Calculated properties

When tetragonal ordered Sn0.5Si0.5O2 (space group I4_1md, #109) is calculated with rigid-ion Morse (force field), the cell volume per atom is 10 A^3/atom.

Experiment gives Au (P63/mmc) a volume of 17.77 Å³/atom (diffraction). We ran PBE+D4 on hcp Au and found that its cell volume per atom is 17 A^3/atom.

In the lab, BiFeO3 (R3c) shows a volume of 12.40 Å³/atom (10 K, diffraction). We ran PBEsol on rhombohedral BiFeO3 (space group R3c, #161) (no spin) and found that its cell volume per atom is 11 A^3/atom.

We ran MACE-MPA-0 (machine-learned potential) on orthorhombic PbTiO2S (space group Pmm2, #25) (at 6 GPa) (remark: doubtful: it relaxed to a cell whose proportions differ from the given one's by over 8%) and found that its cell volume per atom is 16 A^3/atom.